{"compound": "monoclinic NbTlO4", "space_group": "#13", "method": "HSE06", "theoretical direct gap Eg,dir [eV]": 3.697}
{"compound": "NaBeSb", "space_group": "P4/nmm", "method": "HSE06", "theoretical direct gap Eg,dir [eV]": 1.038, "directionally averaged hole effective mass (harmonic mean) [m₀]": 0.238}
{"compound": "magnesite (MgCO3)", "space_group": "R-3c", "system": "-4.5% uniaxial strain along [1-100]", "method": "HSE06", "theoretical direct gap Eg,dir [eV]": 7.546}
{"compound": "tetragonal LiNa2AsSe4", "space_group": "#82", "method": "AM05", "theoretical direct gap Eg,dir [eV]": 0.994}
{"compound": "trigonal cesium hexafluorozirconate (Cs2ZrF6)", "space_group": "#164", "method": "revPBE0+SOC", "theoretical direct gap Eg,dir [eV]": 10.03}
{"compound": "triclinic GaSnCsF6", "space_group": "#1", "system": "[001] axis strained uniaxially by -3.6%", "method": "CAM-B3LYP", "remark": "doubtful: this method may have relaxed the cell to another structure than the given one", "theoretical direct gap Eg,dir [eV]": 9.174}
{"compound": "monoclinic CsH2N", "space_group": "#11", "method": "TPSSh", "theoretical direct gap Eg,dir [eV]": 3.214}
{"compound": "tetragonal AgK2OBr", "space_group": "#123", "method": "DD-RSH-CAM", "theoretical direct gap Eg,dir [eV]": 5.517}
{"compound": "cubic lithium arsenide (Li3As)", "space_group": "#223", "method": "LDA", "theoretical direct gap Eg,dir [eV]": 0.933}
{"compound": "triclinic Bi2Sb4O8Se", "space_group": "#2", "system": "keeping the Bi2Sb4O8S lattice", "method": "DD-r2SCANH+SOC", "theoretical direct gap Eg,dir [eV]": 3.007}
{"compound": "rhombohedral KAcSe2", "space_group": "#166", "system": "-2% (0001) biaxial strain", "method": "HSE06", "theoretical direct gap Eg,dir [eV]": 3.458}
{"compound": "Rb2NaP", "space_group": "P63/mmc", "system": "-1.5% biaxial strain in the (0001) plane", "method": "LDA", "theoretical direct gap Eg,dir [eV]": 0.381}
{"compound": "cubic InTaF6", "space_group": "#225", "method": "HSE06", "theoretical direct gap Eg,dir [eV]": 5.245, "directionally averaged hole effective mass (harmonic mean) [m₀]": 1.293}
{"compound": "monoclinic PdTeO3", "space_group": "#11", "system": "under biaxial strain of +1% in the (001) plane, other dimensions fixed", "method": "HSE06", "theoretical direct gap Eg,dir [eV]": 2.536}
{"compound": "tetragonal TlCs4Cl5", "space_group": "#79", "system": "+2.4% strain along [100], no Poisson relaxation", "method": "HSE06", "theoretical direct gap Eg,dir [eV]": 5.292}
{"compound": "rhombohedral ordered In0.5Al0.5N", "space_group": "#160", "system": "-1.6% (10-10) biaxial strain", "method": "GW (G0W0@HSE06)", "theoretical direct gap Eg,dir [eV]": 2.358, "measured": "In0.5Al0.5N (alloy, wurtzite, P63mc): optical gap = 2.56 eV (film, sputtered on sapphire, degenerate n-type 10^20-10^21 cm-3, Burstein-Moss shifted)"}
{"compound": "Au2HfCl2Br4", "space_group": "C2/m", "system": "on the lattice of Tl2HfCl2Br4", "method": "DD-r2SCANH", "theoretical direct gap Eg,dir [eV]": 3.154}
{"compound": "BeCdSeTe", "space_group": "Pmm2", "system": "+1% uniaxial strain along [001]", "method": "PBEsol0", "theoretical direct gap Eg,dir [eV]": 2.369}
{"compound": "trigonal GaIn2P3", "space_group": "#156", "system": "-0.75% (0001) biaxial strain", "method": "HSE06", "theoretical direct gap Eg,dir [eV]": 1.443}
{"compound": "YScIn2N4", "space_group": "P2/m", "method": "HSE06", "theoretical direct gap Eg,dir [eV]": 3.175}
{"compound": "tetragonal copper gallium sulfide (CuGaS2)", "space_group": "#122", "system": "keeping the CuInS2 lattice", "method": "HSE06", "theoretical direct gap Eg,dir [eV]": 1.556, "measured": "unstrained CuGaS2 (chalcopyrite, I-42d): band gap = 2.43 eV"}
{"compound": "trigonal Ca2SrS3", "space_group": "#164", "method": "HSE12", "theoretical direct gap Eg,dir [eV]": 4.519}
{"compound": "monoclinic ordered In0.25Al0.75N", "space_group": "#6", "method": "optB88-vdW", "theoretical direct gap Eg,dir [eV]": 2.203}
{"compound": "SnClI", "space_group": "Pnma", "method": "optB88-vdW", "theoretical direct gap Eg,dir [eV]": 2.501}